Relaxed structures from a DFT study of interstitial Al in PbSe (Fm-3m)

They can include metastable forms and reference structures, such as a clean host or a free molecule. Learned potentials proposed many of the starting structures, and made any amorphous part.

A periodic cell (AlPb27Se27, charge +3), relaxed in r2SCAN+rVV10:
55
Lattice="9.2109 0 -9.2109 0 9.2109 -9.2109 9.2109 9.2109 0" pbc="T T T"
Pb 15.352 18.411 -15.353
Se 9.198 9.201 -15.342
Se 12.423 12.473 -15.21
Se 15.228 15.176 -15.231
Al 13.821 13.848 -13.813
Se 15.214 12.467 -12.417
Se 12.405 15.175 -12.404
Se 9.289 6.131 -12.293
Se 12.296 9.09 -12.296
Pb 9.219 9.214 -12.285
Se 6.149 9.335 -12.273
Se 9.145 12.289 -12.287
Pb 12.28 18.412 -12.282
Pb 6.415 6.435 -12.01
Pb 12.027 11.992 -12.034
Se 12.295 6.128 -9.285
Se 6.136 12.289 -9.278
Pb 9.213 0.006 -9.209
Pb 6.147 3.052 -9.184
Se 9.208 3.078 -9.212
Pb 3.046 6.147 -9.194
Pb 9.213 6.127 -9.209
Se 3.081 9.2 -9.225
Pb 6.136 9.212 -9.203
Se 9.211 9.195 -9.212
Pb 12.281 9.209 -9.22
Se 15.346 9.205 -9.2
Pb 9.21 12.272 -9.214
Se 9.211 15.342 -9.213
Se 6.129 6.131 -9.137
Se 12.285 12.285 -9.149
Pb 12.007 6.422 -6.414
Pb 6.389 11.991 -6.393
Se 6.179 2.993 -6.178
Pb 9.182 3.05 -6.15
Pb 0.016 6.148 -6.165
Se 3.029 6.22 -6.182
Pb 3.056 9.207 -6.154
Se 12.272 9.33 -6.151
Pb 3.072 3.102 -6.141
Pb 6.131 6.109 -6.128
Se 9.137 6.127 -6.128
Se 6.126 9.088 -6.127
Pb 9.201 9.206 -6.143
Se 9.278 12.284 -6.139
Pb 0.025 3.052 -3.063
Pb 6.138 3.108 -3.074
Pb 3.085 6.111 -3.081
Pb 6.154 9.212 -3.059
Se 9.223 9.204 -3.077
Se 3.033 2.993 -3.034
Se 6.186 6.222 -3.028
Pb 9.194 6.151 -3.048
Pb 3.06 3.05 -0.028
Pb 6.164 6.151 -0.019

A periodic cell (AlPb27Se27, charge +2, atomic moments summing to 0.4 μB), relaxed in r2SCAN+rVV10:
55
Lattice="9.2109 0 -9.2109 0 9.2109 -9.2109 9.2109 9.2109 0" pbc="T T T"
Pb 15.347 18.383 -15.36
Se 9.202 9.219 -15.342
Se 15.27 15.185 -15.266
Se 12.441 12.479 -15.195
Al 13.83 13.924 -13.804
Se 15.204 12.463 -12.431
Se 12.37 15.185 -12.362
Se 9.298 6.129 -12.298
Se 12.297 9.095 -12.293
Pb 9.213 9.194 -12.285
Se 6.142 9.332 -12.28
Se 9.138 12.272 -12.283
Pb 9.219 15.363 -12.264
Pb 12.273 18.386 -12.288
Pb 6.445 6.417 -11.981
Pb 12.036 12.004 -12.037
Se 12.294 6.127 -9.295
Se 6.137 12.273 -9.283
Pb 6.152 3.062 -9.182
Se 9.213 3.075 -9.214
Pb 9.205 6.147 -9.218
Se 3.08 9.222 -9.221
Pb 6.136 9.198 -9.208
Se 9.216 9.234 -9.208
Pb 12.283 9.197 -9.22
Se 15.346 9.226 -9.204
Pb 9.208 12.289 -9.206
Se 9.216 15.347 -9.208
Pb 6.157 15.36 -9.206
Pb 12.269 15.359 -9.217
Se 6.123 6.131 -9.127
Se 12.279 12.27 -9.139
Pb 11.989 6.409 -6.434
Pb 6.39 12.005 -6.388
Se 6.176 2.973 -6.174
Pb 9.176 3.055 -6.151
Se 3.025 6.209 -6.185
Pb 3.054 9.188 -6.158
Pb 9.203 15.356 -6.154
Pb 3.076 3.106 -6.131
Pb 6.105 6.093 -6.112
Se 9.126 6.127 -6.128
Se 6.128 9.096 -6.126
Pb 9.201 9.2 -6.142
Se 12.276 9.33 -6.147
Se 9.285 12.27 -6.141
Pb 0.031 3.062 -3.063
Pb 6.13 3.114 -3.077
Pb 3.1 6.091 -3.106
Pb 6.149 9.202 -3.064
Se 9.22 9.226 -3.076
Se 3.036 2.974 -3.035
Se 6.185 6.216 -3.028
Pb 3.064 3.056 -0.038
Pb 9.208 9.205 -0.003

A periodic cell (AlPb27Se27, charge +1), relaxed in r2SCAN+rVV10 with forces of up to 0.11 eV/Å left:
55
Lattice="9.2109 0 -9.2109 0 9.2109 -9.2109 9.2109 9.2109 0" pbc="T T T"
Pb 12.314 12.344 -18.362
Pb 15.325 15.331 -18.412
Pb 9.163 9.2 -18.34
Se 12.16 12.244 -15.388
Se 15.286 15.283 -15.383
Pb 15.302 18.347 -15.367
Se 9.134 9.107 -15.344
Pb 18.357 15.305 -15.321
Pb 9.125 12.193 -15.231
Se 15.437 12.145 -12.376
Se 9.102 6.373 -12.347
Se 6.112 9.105 -12.322
Pb 3.115 9.198 -12.303
Se 12.234 9.187 -12.326
Pb 6.229 12.191 -12.332
Pb 12.249 12.285 -12.298
Pb 15.341 15.302 -12.31
Se 12.233 15.358 -12.276
Pb 9.231 9.267 -12.23
Pb 9.222 15.327 -12.232
Se 9.315 12.382 -12.144
Pb 10.074 3.83 -11.39
Se 15.286 9.16 -9.253
Se 2.986 9.269 -9.265
Se 6.077 12.25 -9.296
Se 12.176 12.311 -9.288
Se 6.122 6.112 -9.249
Se 12.289 6.233 -9.177
Pb 6.077 9.149 -9.215
Se 9.137 9.189 -9.224
Pb 12.271 9.218 -9.194
Pb 15.255 12.217 -9.221
Pb 9.17 12.288 -9.208
Se 9.186 15.36 -9.222
Pb 12.245 15.359 -9.218
Pb 9.174 6.173 -9.07
Se 8.95 2.988 -8.883
Pb 5.929 12.211 -6.317
Se 6.04 2.997 -6.206
Pb 6.054 6.068 -6.19
Pb 9.184 9.037 -6.222
Pb 3.032 9.144 -6.18
Se 6.065 9.146 -6.182
Se 12.203 9.156 -6.177
Pb 12.235 12.214 -6.21
Se 9.134 6.049 -6.113
Se 2.995 6.107 -6.129
Pb 12.254 6.115 -6.141
Se 9.081 12.147 -6.02
Al 8.475 11.596 -3.771
Se 3.368 2.981 -3.301
Se 6.133 6.049 -3.109
Pb 3.177 6.17 -3.083
Pb 6.023 9.035 -3.065
Se 9.117 9.368 -3.13

A periodic cell (AlPb27Se27, charge +1), relaxed in r2SCAN+rVV10:
55
Lattice="9.2109 0 -9.2109 0 9.2109 -9.2109 9.2109 9.2109 0" pbc="T T T"
Pb 12.242 12.257 -18.398
Pb 15.333 15.287 -18.372
Se 9.18 9.085 -15.331
Pb 12.272 9.204 -15.312
Se 12.335 12.265 -15.332
Pb 12.291 15.344 -15.3
Se 15.275 15.435 -15.289
Pb 9.481 12.019 -15.024
Se 15.357 12.271 -12.359
Se 9.178 6.144 -12.326
Se 12.246 9.141 -12.257
Se 6.112 9.167 -12.26
Pb 6.107 12.256 -12.261
Se 12.252 15.312 -12.251
Pb 15.322 15.334 -12.259
Pb 9.197 3.051 -12.244
Pb 12.259 6.094 -12.236
Pb 3.056 9.191 -12.236
Pb 9.191 9.213 -12.243
Pb 15.34 9.207 -12.237
Pb 12.263 12.239 -12.239
Se 9.172 12.271 -12.174
Pb 9.204 15.345 -12.212
Pb 14.988 11.99 -9.514
Pb 9.429 6.4 -9.405
Pb 9.201 0.048 -9.167
Se 9.139 3.216 -9.16
Se 12.317 6.137 -9.181
Se 15.327 9.084 -9.18
Se 3.029 9.166 -9.179
Pb 6.117 9.202 -9.172
Pb 12.266 9.201 -9.161
Se 9.17 9.316 -9.182
Se 6.072 12.196 -9.22
Pb 12.24 15.337 -9.175
Se 9.207 15.445 -9.229
Pb 9.131 12.332 -9.145
Se 12.138 12.265 -9.147
Se 6.243 5.957 -9.045
Al 7.593 4.399 -7.705
Se 8.979 5.909 -6.312
Se 6.139 3.223 -6.152
Pb 6.16 12.318 -6.158
Pb 6.131 0.044 -6.098
Pb 3.06 3.045 -6.09
Se 2.969 6.135 -6.105
Pb 9.21 9.22 -6.087
Se 12.257 9.169 -6.12
Se 6.116 9.303 -6.117
Se 9.215 12.195 -6.092
Pb 9.196 15.297 -6.103
Pb 5.889 6.395 -5.861
Se 3.041 3.034 -3.038
Se 6.111 6.145 -2.974
Se 9.17 9.174 -3.036

A periodic cell (AlPb27Se27, charge +1), relaxed in r2SCAN+rVV10:
55
Lattice="9.2109 0 -9.2109 0 9.2109 -9.2109 9.2109 9.2109 0" pbc="T T T"
Pb 15.347 18.359 -15.364
Se 9.207 9.231 -15.338
Se 15.316 15.185 -15.322
Se 12.457 12.481 -15.175
Al 13.84 14.002 -13.792
Se 15.196 12.453 -12.436
Se 9.313 6.131 -12.308
Se 12.29 9.097 -12.291
Pb 9.205 9.199 -12.284
Se 6.133 9.329 -12.288
Se 9.141 12.262 -12.285
Se 12.313 15.186 -12.314
Pb 9.216 15.354 -12.269
Pb 12.268 18.357 -12.288
Pb 6.456 6.41 -11.965
Pb 12.04 12.01 -12.043
Se 12.305 6.131 -9.297
Se 6.139 12.262 -9.282
Pb 6.154 3.064 -9.189
Se 9.207 3.083 -9.212
Pb 9.211 6.168 -9.209
Se 3.085 9.232 -9.214
Pb 6.137 9.196 -9.218
Pb 12.277 9.193 -9.226
Se 15.348 9.236 -9.206
Se 9.215 9.262 -9.207
Pb 9.217 12.305 -9.212
Pb 6.154 15.356 -9.21
Se 9.21 15.359 -9.213
Pb 12.263 15.354 -9.225
Se 6.114 6.132 -9.113
Se 12.284 12.259 -9.137
Pb 11.967 6.386 -6.452
Pb 6.378 12.01 -6.379
Se 6.178 2.958 -6.178
Se 3.039 6.206 -6.173
Pb 3.054 9.184 -6.156
Pb 9.196 15.356 -6.161
Pb 3.082 3.114 -6.133
Pb 9.182 3.064 -6.145
Pb 6.101 6.081 -6.091
Se 9.124 6.128 -6.118
Se 6.13 9.097 -6.135
Pb 9.196 9.187 -6.146
Se 12.283 9.322 -6.141
Se 9.288 12.257 -6.141
Pb 0.021 3.06 -3.056
Pb 6.137 3.125 -3.08
Pb 3.123 6.081 -3.112
Pb 6.135 9.194 -3.079
Se 9.217 9.233 -3.075
Se 3.036 2.958 -3.035
Se 6.177 6.209 -3.037
Pb 3.064 3.063 -0.028
Pb 9.208 9.203 -0.004

A periodic cell (AlPb64Se64, charge +2, atomic moments summing to 0.4 μB), relaxed in r2SCAN+rVV10:
129
Lattice="-12.2813 0 12.2813 0 12.2813 12.2813 -12.2813 12.2813 0" pbc="T T T"
Pb -6.154 6.158 0.042
Pb -9.189 9.195 0.034
Se -6.132 6.14 3.039
Se -9.216 9.217 3.041
Pb -3.075 0.002 3.074
Se -3.069 3.068 3.07
Pb -9.209 6.142 3.115
Pb -6.14 9.216 3.128
Se -12.288 12.292 3.062
Se -6.134 3.048 6.137
Pb -9.213 3.121 6.138
Pb -12.235 6.142 6.141
Pb -6.128 6.121 6.133
Se -3.038 6.138 6.136
Se -12.309 9.216 6.134
Pb -9.237 9.235 6.113
Pb -3.125 9.216 6.142
Pb -6.141 12.231 6.14
Se -15.367 12.266 6.149
Pb -12.296 12.294 6.119
Se -9.217 12.313 6.132
Pb -15.339 15.341 6.126
Se -12.264 15.371 6.145
Pb -6.152 0.038 6.152
Se -9.178 6.178 6.172
Pb -0.039 6.155 6.155
Pb -15.317 9.196 6.161
Se -6.177 9.179 6.182
Pb -9.197 15.319 6.153
Pb -9.199 0.038 9.197
Se -9.213 3.048 9.216
Pb -6.137 3.122 9.212
Se -12.311 6.139 9.218
Pb -9.218 6.121 9.22
Pb -3.112 6.143 9.21
Pb -15.308 6.157 9.197
Se -6.168 6.178 9.182
Se -15.252 9.229 9.23
Pb -12.222 9.217 9.21
Se -9.168 9.178 9.173
Pb -6.111 9.233 9.237
Se -3.036 9.217 9.219
Pb -0.032 9.2 9.194
Pb -9.211 12.231 9.209
Pb -15.298 12.337 9.212
Se -12.269 12.273 9.2
Se -6.133 12.316 9.217
Se -18.408 12.37 9.224
Pb -12.33 15.303 9.208
Se -9.222 15.264 9.224
Pb -6.153 15.317 9.197
Se -15.36 15.367 9.209
Se -12.371 18.412 9.23
Pb -18.13 9.491 9.501
Pb -9.482 18.145 9.485
Pb -6.141 6.144 12.238
Pb -9.208 9.215 12.225
Pb -12.276 0.001 12.275
Pb -15.349 3.079 12.282
Se -12.28 3.067 12.282
Pb -12.289 6.124 12.293
Se -9.215 6.138 12.312
Se -15.367 6.155 12.265
Pb -15.294 9.215 12.337
Se -12.264 9.203 12.267
Se -6.131 9.217 12.314
Se -21.482 12.265 12.264
Pb -18.42 12.338 12.334
Se -15.347 12.29 12.284
Pb -12.288 12.293 12.287
Se -9.201 12.271 12.269
Pb -6.12 12.295 12.296
Se -3.063 12.29 12.287
Pb -21.505 15.34 12.292
Pb -15.338 15.348 12.293
Se -12.279 15.35 12.281
Pb -9.207 15.302 12.329
Se -18.423 15.367 12.272
Se -6.142 15.373 12.265
Se -15.365 18.436 12.268
Pb -12.333 18.424 12.334
Pb -15.332 21.514 12.299
Se -12.257 21.486 12.261
Se -18.402 9.23 12.38
Se -9.228 18.411 12.375
Pb -15.338 6.125 15.343
Pb -9.196 6.155 15.31
Pb -12.334 9.217 15.298
Se -9.226 9.227 15.256
Pb -6.156 9.2 15.317
Pb -21.512 12.294 15.335
Pb -15.344 12.294 15.343
Se -12.286 12.291 15.346
Pb -9.213 12.335 15.298
Pb -18.424 15.304 15.301
Pb -6.125 15.342 15.341
Pb -12.292 15.35 15.34
Se -18.402 18.412 15.26
Pb -15.298 18.425 15.299
Pb -12.296 21.516 15.335
Pb -12.281 3.081 15.351
Se -12.263 6.157 15.369
Se -15.365 9.204 15.367
Se -18.431 12.273 15.362
Se -6.151 12.268 15.366
Se -21.487 15.371 15.368
Se -15.351 15.35 15.352
Se -9.206 15.366 15.361
Se -12.266 18.438 15.366
Se -15.371 21.486 15.374
Pb -9.5 9.492 18.132
Pb -18.145 18.145 18.15
Se -12.374 9.226 18.406
Se -15.363 12.272 18.43
Pb -12.333 12.335 18.418
Se -9.223 12.369 18.408
Se -18.408 15.264 18.409
Pb -15.302 15.303 18.424
Se -12.27 15.366 18.426
Se -15.257 18.412 18.404
Se -21.347 18.555 18.566
Se -18.543 21.377 18.553
Al -19.959 19.992 19.952
Se -18.566 18.564 21.346
Se -21.359 21.376 21.368
Pb -15.335 12.294 21.511
Se -12.265 12.267 21.481
Pb -12.29 15.342 21.507
Se -15.366 15.373 21.489

A periodic cell (AlPb64Se64, charge +3), relaxed in r2SCAN+rVV10:
129
Lattice="-12.2813 0 12.2813 0 12.2813 12.2813 -12.2813 12.2813 0" pbc="T T T"
Pb -9.199 9.202 0.049
Pb -6.151 6.154 0.056
Se -6.134 6.138 3.044
Se -9.218 9.22 3.041
Se -3.069 3.07 3.069
Pb -9.216 6.141 3.119
Pb -6.139 9.215 3.126
Se -12.283 12.285 3.069
Se -6.14 3.048 6.139
Pb -9.218 3.121 6.135
Pb -12.234 6.141 6.137
Pb -6.134 6.135 6.135
Se -3.043 6.138 6.134
Se -12.311 9.22 6.134
Pb -9.225 9.224 6.127
Pb -3.125 9.215 6.139
Pb -6.141 12.233 6.141
Se -15.37 12.269 6.146
Pb -12.302 12.3 6.123
Se -9.217 12.314 6.135
Pb -15.336 15.338 6.125
Se -12.267 15.37 6.146
Pb -6.158 0.051 6.157
Se -9.174 6.176 6.178
Pb -0.056 6.154 6.151
Pb -15.304 9.202 6.153
Se -6.177 9.183 6.178
Pb -9.201 15.306 6.152
Pb -9.195 0.052 9.194
Se -9.213 3.048 9.213
Pb -6.135 3.121 9.218
Se -12.308 6.138 9.218
Pb -9.217 6.136 9.218
Pb -3.118 6.141 9.215
Pb -15.296 6.154 9.202
Se -6.178 6.177 9.175
Se -15.25 9.23 9.228
Pb -12.226 9.215 9.213
Se -9.174 9.182 9.175
Pb -6.128 9.223 9.224
Se -3.04 9.22 9.217
Pb -0.049 9.202 9.198
Pb -9.212 12.233 9.211
Pb -15.295 12.337 9.21
Se -12.267 12.272 9.205
Se -6.135 12.314 9.217
Se -18.406 12.382 9.229
Pb -12.334 15.299 9.209
Se -9.225 15.256 9.225
Pb -6.152 15.305 9.2
Se -15.362 15.366 9.206
Se -12.377 18.409 9.227
Pb -18.138 9.492 9.495
Pb -9.482 18.144 9.483
Pb -6.137 6.141 12.234
Pb -9.213 9.215 12.226
Pb -15.355 3.076 12.278
Se -12.283 3.07 12.282
Se -15.372 6.149 12.262
Pb -12.299 6.125 12.299
Se -9.218 6.138 12.309
Pb -15.295 9.21 12.338
Se -12.269 9.207 12.269
Se -6.135 9.22 12.311
Se -21.487 12.269 12.263
Pb -18.423 12.337 12.338
Se -15.352 12.283 12.281
Pb -12.291 12.291 12.291
Se -9.206 12.272 12.267
Pb -6.124 12.301 12.302
Se -3.069 12.285 12.283
Pb -21.508 15.338 12.297
Pb -15.343 15.344 12.291
Pb -9.21 15.299 12.333
Se -18.427 15.366 12.271
Se -12.281 15.353 12.281
Se -6.147 15.371 12.266
Se -15.365 18.43 12.268
Pb -12.335 18.425 12.335
Pb -15.334 21.51 12.299
Se -12.266 21.488 12.265
Se -18.405 9.23 12.384
Se -9.227 18.409 12.378
Pb -15.334 6.126 15.335
Pb -9.202 6.154 15.296
Pb -12.338 9.21 15.295
Se -9.229 9.229 15.25
Pb -6.154 9.202 15.303
Pb -21.51 12.301 15.331
Pb -15.342 12.292 15.342
Pb -9.21 12.336 15.295
Pb -18.425 15.299 15.299
Pb -12.292 15.343 15.342
Pb -6.125 15.337 15.336
Se -18.406 18.408 15.255
Pb -15.298 18.425 15.298
Pb -12.299 21.51 15.334
Pb -12.279 3.076 15.354
Se -12.261 6.149 15.372
Se -15.365 9.208 15.364
Se -18.428 12.272 15.366
Se -12.281 12.282 15.352
Se -6.146 12.267 15.371
Pb -3.074 12.28 15.354
Se -21.487 15.37 15.366
Se -15.353 15.354 15.352
Se -9.207 15.366 15.362
Se -12.268 18.429 15.365
Se -15.368 21.488 15.367
Pb -9.496 9.492 18.138
Pb -18.15 18.143 18.151
Se -12.383 9.23 18.405
Se -15.366 12.272 18.428
Pb -12.338 12.336 18.422
Se -9.229 12.382 18.405
Se -18.408 15.255 18.408
Pb -15.3 15.298 18.424
Se -12.271 15.365 18.427
Se -15.255 18.409 18.406
Se -21.356 18.573 18.558
Se -18.56 21.36 18.559
Al -19.956 19.968 19.956
Se -18.558 18.573 21.357
Se -21.354 21.358 21.354
Pb -15.331 12.301 21.51
Se -12.263 12.268 21.487
Pb -12.298 15.337 21.508
Se -15.367 15.371 21.486
Pb -12.279 12.279 24.56

A periodic cell (AlPb64Se64, charge +1), relaxed in r2SCAN+rVV10:
129
Lattice="-12.2813 0 12.2813 0 12.2813 12.2813 -12.2813 12.2813 0" pbc="T T T"
Pb -9.207 9.206 0.001
Se -6.127 6.143 3.085
Se -9.214 9.204 3.06
Se -12.274 12.293 3.079
Pb -6.111 3.189 3.197
Se -2.979 3.166 3.166
Pb -15.225 12.309 3.2
Se -9.209 6.132 6.141
Pb -6.136 6.138 6.15
Se -12.285 9.21 6.14
Pb -9.23 9.184 6.13
Se -6.146 9.208 6.114
Se -15.347 12.294 6.15
Pb -12.28 12.283 6.145
Se -9.213 12.272 6.114
Pb -12.275 18.423 6.15
Se -6.127 3.074 6.157
Se -3.069 6.16 6.165
Pb -15.31 15.391 6.176
Se -12.26 15.35 6.165
Pb -18.425 12.276 6.27
Pb -6.137 9.095 9.106
Pb -9.321 12.277 9.104
Se -9.212 3.053 9.212
Se -12.283 6.133 9.216
Pb -9.229 6.119 9.195
Se -6.142 6.106 9.22
Pb -18.423 9.206 9.218
Se -15.365 9.205 9.211
Pb -12.294 9.186 9.196
Se -9.222 9.197 9.203
Se -3.076 9.191 9.195
Pb -15.36 12.281 9.244
Se -12.31 12.273 9.213
Pb -3.041 12.257 9.22
Pb -18.417 15.338 9.248
Se -9.226 15.341 9.198
Pb -12.29 15.359 9.228
Pb -6.159 15.378 9.232
Pb -15.337 18.408 9.233
Se -12.279 18.419 9.216
Pb -9.214 18.416 9.209
Pb -12.281 21.483 9.21
Se -18.417 12.279 9.332
Se -15.355 15.344 9.257
Se -6.203 12.211 9.371
Al -6.765 11.652 11.659
Se -2.761 12.144 12.139
Se -6.205 9.363 12.219
Se -9.054 12.211 12.22
Se -6.266 15.644 12.16
Se -12.268 3.075 12.299
Pb -15.227 3.189 12.315
Se -15.339 6.143 12.299
Pb -12.275 6.14 12.289
Se -9.204 6.106 12.282
Pb -18.417 6.258 12.287
Pb -9.318 9.095 12.288
Pb -15.354 9.237 12.288
Se -12.31 9.209 12.279
Se -18.419 9.317 12.286
Pb -24.434 12.277 12.281
Se -21.373 12.279 12.289
Pb -18.393 12.305 12.312
Se -15.275 12.273 12.277
Pb -12.335 12.268 12.272
Pb -21.457 15.338 12.289
Se -12.301 15.343 12.291
Se -18.427 15.421 12.279
Pb -15.317 15.381 12.308
Pb -9.194 15.377 12.265
Pb -18.426 18.36 12.28
Se -15.353 18.39 12.293
Pb -12.281 18.415 12.29
Se -9.219 18.425 12.285
Pb -15.313 21.501 12.263
Se -12.269 21.472 12.282
Pb -5.215 13.187 13.211
Se -9.231 9.19 15.348
Se -15.361 9.252 15.346
Pb -21.462 12.28 15.345
Se -12.318 12.287 15.348
Se -9.159 15.339 15.347
Se -15.363 21.545 15.344
Pb -12.283 21.48 15.348
Pb -15.309 6.171 15.398
Se -12.261 6.159 15.356
Pb -18.419 9.236 15.352
Pb -12.294 9.225 15.364
Se -18.432 12.27 15.43
Pb -15.326 12.306 15.382
Pb -9.207 12.256 15.382
Se -21.45 15.343 15.351
Pb -24.531 15.391 15.397
Pb -18.399 15.379 15.389
Se -15.317 15.387 15.391
Pb -12.264 15.353 15.36
Pb -21.474 18.407 15.368
Se -18.414 18.39 15.353
Pb -15.344 18.439 15.363
Se -12.276 18.425 15.357
Pb -9.215 18.414 15.35
Pb -18.443 21.501 15.392
Se -6.288 12.144 15.663
Pb -15.342 9.226 18.412
Se -12.282 9.21 18.424
Pb -18.434 12.268 18.371
Se -15.359 12.287 18.389
Pb -12.292 12.286 18.416
Se -9.23 12.275 18.432
Se -18.415 15.342 18.406
Pb -9.219 15.339 18.422
Pb -21.478 15.358 18.416
Pb -15.346 15.353 18.443
Se -12.276 15.352 18.431
Se -21.491 18.418 18.426
Pb -18.417 18.415 18.425
Se -15.349 18.425 18.431
Pb -12.283 18.412 18.422
Pb -21.496 21.481 18.424
Se -18.424 21.472 18.436
Pb -15.359 21.481 18.424
Se -12.273 12.276 21.477
Pb -9.215 12.273 21.49
Se -15.359 15.339 21.548
Pb -12.283 15.34 21.487
Se -18.421 18.426 21.487
Pb -15.355 18.415 21.492
Se -21.495 21.485 21.492

A periodic cell (AlPb27Se27, charge +3), relaxed in HSE06:
55
Lattice="9.2109 0 -9.2109 0 9.2109 -9.2109 9.2109 9.2109 0" pbc="T T T"
Se 9.199 9.201 -15.343
Se 12.418 12.475 -15.218
Se 15.235 15.178 -15.237
Al 13.821 13.847 -13.813
Se 15.22 12.469 -12.411
Se 12.4 15.178 -12.396
Se 9.291 6.131 -12.293
Se 12.294 9.094 -12.293
Pb 9.219 9.211 -12.282
Se 6.151 9.332 -12.27
Se 9.144 12.286 -12.28
Pb 6.407 6.422 -12.018
Pb 12.038 12.005 -12.044
Se 12.295 6.13 -9.287
Se 6.143 12.287 -9.277
Pb 9.213 0.007 -9.21
Pb 6.144 3.053 -9.169
Se 9.21 3.078 -9.213
Pb 3.048 6.146 -9.181
Pb 9.213 6.129 -9.21
Se 3.08 9.201 -9.224
Pb 6.139 9.21 -9.204
Se 9.211 9.194 -9.212
Pb 12.278 9.207 -9.22
Se 15.347 9.204 -9.2
Pb 9.21 12.266 -9.214
Se 9.211 15.341 -9.212
Se 6.13 6.132 -9.134
Se 12.277 12.281 -9.145
Pb 12.017 6.413 -6.403
Pb 6.38 12.005 -6.382
Se 6.174 2.998 -6.173
Pb 0.029 6.147 -6.163
Se 3.031 6.217 -6.18
Pb 3.058 9.192 -6.152
Se 12.269 9.329 -6.154
Pb 6.14 0.004 -6.143
Pb 3.065 3.089 -6.147
Pb 9.165 3.051 -6.147
Pb 6.137 6.12 -6.135
Se 9.134 6.129 -6.128
Se 6.129 9.093 -6.13
Pb 9.202 9.205 -6.146
Se 9.279 12.281 -6.145
Pb 3.068 0.004 -3.072
Pb 0.041 3.052 -3.067
Pb 6.146 3.096 -3.067
Pb 3.077 6.122 -3.075
Pb 6.153 9.197 -3.059
Se 9.223 9.204 -3.077
Se 3.038 2.998 -3.04
Se 6.183 6.218 -3.031
Pb 9.181 6.151 -3.049
Pb 3.064 3.053 -0.046
Pb 6.162 6.15 -0.033

A periodic cell (AlPb27Se27, charge +2, net moment 1 μB), relaxed in HSE06:
55
Lattice="9.2109 0 -9.2109 0 9.2109 -9.2109 9.2109 9.2109 0" pbc="T T T"
Pb 15.345 18.399 -15.357
Se 9.203 9.217 -15.343
Se 15.268 15.188 -15.263
Se 12.432 12.484 -15.205
Al 13.828 13.909 -13.805
Se 15.215 12.47 -12.419
Se 12.373 15.189 -12.364
Se 9.303 6.135 -12.296
Se 12.293 9.099 -12.289
Pb 9.212 9.202 -12.285
Se 6.145 9.328 -12.276
Se 9.143 12.272 -12.28
Pb 12.275 18.4 -12.29
Pb 12.047 12.011 -12.051
Pb 6.444 6.411 -11.98
Se 12.295 6.134 -9.297
Se 6.142 12.273 -9.278
Pb 6.15 3.057 -9.17
Se 9.211 3.078 -9.213
Pb 9.21 6.147 -9.213
Se 3.079 9.218 -9.219
Pb 6.137 9.205 -9.21
Se 9.215 9.23 -9.208
Pb 12.278 9.201 -9.221
Se 15.348 9.222 -9.203
Pb 9.211 12.284 -9.21
Se 9.212 15.351 -9.211
Pb 12.268 15.352 -9.204
Se 6.126 6.136 -9.122
Se 12.277 12.269 -9.143
Pb 11.985 6.396 -6.437
Pb 6.374 12.011 -6.375
Se 6.175 2.983 -6.172
Se 3.032 6.21 -6.178
Pb 3.054 9.174 -6.156
Pb 9.217 15.351 -6.154
Pb 3.064 3.09 -6.145
Pb 9.164 3.054 -6.15
Pb 6.112 6.106 -6.114
Se 9.124 6.133 -6.128
Se 6.132 9.099 -6.131
Pb 9.201 9.201 -6.145
Se 12.276 9.326 -6.149
Se 9.281 12.269 -6.145
Pb 0.042 3.057 -3.063
Pb 6.144 3.097 -3.066
Pb 3.098 6.105 -3.099
Pb 9.205 6.146 -3.058
Pb 6.147 9.186 -3.066
Se 9.22 9.222 -3.075
Se 3.038 2.983 -3.037
Se 6.181 6.212 -3.033
Pb 3.063 3.055 -0.049
Pb 6.154 6.144 -0.009
Pb 9.208 9.21 -0.004

A periodic cell (AlPb27Se27, charge +1), relaxed in HSE06:
55
Lattice="9.2109 0 -9.2109 0 9.2109 -9.2109 9.2109 9.2109 0" pbc="T T T"
Pb 9.163 9.199 -18.339
Pb 12.344 12.34 -18.331
Se 12.168 12.248 -15.382
Se 15.282 15.282 -15.387
Pb 15.298 18.346 -15.371
Se 9.124 9.108 -15.349
Pb 9.129 12.201 -15.266
Pb 18.361 15.319 -15.313
Se 9.098 6.367 -12.352
Se 15.427 12.151 -12.37
Se 6.107 9.106 -12.335
Pb 3.119 9.197 -12.3
Se 12.237 9.171 -12.328
Pb 6.195 12.198 -12.329
Pb 12.228 12.284 -12.28
Se 12.229 15.35 -12.271
Pb 15.351 15.316 -12.308
Pb 9.232 9.241 -12.228
Se 9.295 12.369 -12.166
Pb 9.232 15.301 -12.225
Pb 10.062 3.833 -11.401
Se 6.125 6.114 -9.251
Se 15.283 9.158 -9.262
Se 2.986 9.273 -9.263
Se 6.078 12.25 -9.291
Se 12.184 12.313 -9.275
Pb 15.325 6.127 -9.199
Se 12.29 6.238 -9.172
Pb 6.077 9.146 -9.22
Se 9.131 9.174 -9.223
Pb 12.273 9.213 -9.19
Pb 15.266 12.214 -9.211
Pb 9.184 12.285 -9.231
Se 9.189 15.351 -9.228
Pb 12.244 15.359 -9.219
Pb 9.17 6.187 -9.051
Se 8.958 2.984 -8.908
Pb 5.952 12.209 -6.295
Se 6.037 2.991 -6.21
Pb 6.058 6.07 -6.19
Pb 3.03 9.145 -6.176
Se 6.059 9.145 -6.189
Pb 9.18 9.055 -6.211
Se 12.195 9.156 -6.178
Pb 12.247 12.213 -6.194
Se 2.996 6.112 -6.126
Se 9.13 6.058 -6.121
Pb 12.26 6.126 -6.139
Se 9.086 12.151 -6.033
Al 8.471 11.588 -3.775
Se 3.346 2.979 -3.29
Se 6.125 6.057 -3.117
Pb 3.197 6.184 -3.084
Pb 6.037 9.053 -3.068
Se 9.116 9.356 -3.132
